Simulation summary

At the SevenNet-0 (machine-learned potential) level, hexagonal GaLi$_{2}$BC$_{2}$ (space group P$\bar{6}$m2) shows a volume of 10 Å³ per atom. At the r2SCAN level, Sr3HfTi2O9 (space group P4/mmm) (-0.5% biaxial strain in the (100) plane) shows a volume of 13 Å³ per atom. According to PET-MAD-S 1.6 (machine-learned potential), orthorhombic TaPbCSn (space group Pmm2) (at 10 GPa) has a volume of 19 Å³ per atom. According to PET-OMat-S (machine-learned potential), KNi2Se2 (space group I4/mmm) (+1.6% biaxial strain in the (001) plane) has a volume of 21 Å³ per atom. When unstrained KNi2Se2 (I4/mmm) is measured, the volume is 20.49 Å³/atom (300 K, diffraction).